Computed values

Within HSE06@PBE, MgPbS2 (space group No. 160) (at p = 4 GPa) is found to have a theoretical E_g^dir of 2.204 eV. Within HSEsol, Cu2CdTiS4 (space group I-42m) (-2.25% biaxial strain in the (110) plane) is found to have a theoretical E_g^dir of 1.824 eV. AlBP2 (space group No. 156) was studied in HSE06@PBE, where its theoretical E_g^dir equals 2.092 eV. lead magnesium tungstate (space group No. 225) was studied in DFT-PBEsol, where its theoretical E_g^dir equals 2.673 eV. A freestanding sheet of ZnCd2Cl6 (strained +1.2% along both in-plane axes) was studied in PBE+D3, where its theoretical E_g^dir equals 3.974 eV. Within HSE06@PBE, Ga4AlP5 (space group Imm2) is found to have a theoretical E_g^dir of 2.427 eV. Ga2AlSb3 (space group P3m1) was studied in GW (G₀W₀@LDA), where its theoretical E_g^dir equals 0.862 eV. Within DFT-PBE, SnSi5C6 (space group No. 156) is found to have a theoretical E_g^dir of 2.388 eV. Mg4SSe3 (space group R3m) was studied in HSEsol, where its theoretical E_g^dir equals 3.532 eV. ordered Mg0.5Zn0.5O (space group No. 115) (at p = 4 GPa) was studied in GW (G₀W₀@PBE), where its theoretical E_g^dir equals 3.901 eV. Measurements on Mg0.5Zn0.5O (alloy, P63mc) find a band gap of 4.5 eV (film). Within PBE+rVV10L, AlB3N4 (space group No. 25) is found to have a theoretical E_g^dir of 2.660 eV. Within HSE06@PBE, In2GaBN4 (space group No. 8) (at p = 6 GPa) is found to have a theoretical E_g^dir of 1.415 eV.